According to WC, Rb3OBr (Pm-3m) has a computed Eg (direct) of 0.459 eV.
In the lab, CdO4Zn3 (alloy, P63mc) shows a band gap of 2.46 eV (film, near-band-edge luminescence). According to HSE06 hybrid DFT, CdO₄Zn₃ (R-3m) has a computed Eg (direct) of 1.948 eV.
As measured, unstrained LuO4V (I41/amd) has a band gap of 3.79 eV (normal-incidence reflectance maximum). At the DD-r²SCANH level, LuO₄V (I4₁/a) (cell parameters taken from ScVO₄) shows a computed Eg (direct) of 4.778 eV.
In the lab, unstrained CeO2 (cubic fluorite, Fm-3m) shows a smallest direct gap of 3.27 eV (powder, UV-vis absorption). At the LAK level, cubic CeO₂ (biaxially strained by +1.5% in the (111) plane) shows a computed Eg (direct) of 2.196 eV.
At the GGA-PBEsol level, AlGa₃O₈Zn₂ (R-3m) (biaxially strained by +1.5% in the (0001) plane) shows a computed Eg (direct) of 2.687 eV.
According to RS-DDH, BaMg₂O₈P₂ (P-3) has a computed Eg (direct) of 8.864 eV.
At the BLYP level, Al₂InN₃ (P3m1) (at p = 3 GPa) shows a computed Eg (direct) of 1.240 eV.
At the HSE06 hybrid DFT level, AsB₄N₂P (Pm) (at p = 4.5 GPa) (remark: doubtful) shows a computed Eg (direct) of 1.038 eV.
At the DFT-LDA level, Mg₂N₂Zn (I4/mmm) (at p = 4 GPa) shows a computed Eg (direct) of 0.397 eV.
At the GW (G₀W₀@r²SCAN) level, FO₃SeY (P2₁/m) (uniaxial [100] strain of -1.5%) shows a computed Eg (direct) of 6.799 eV.
According to sX-LDA, NbS₄Y (P2/c) has a computed Eg (direct) of 1.431 eV.
According to HSE06+D3(BJ), CCuN (P6mm) has a computed Eg (direct) of 2.676 eV.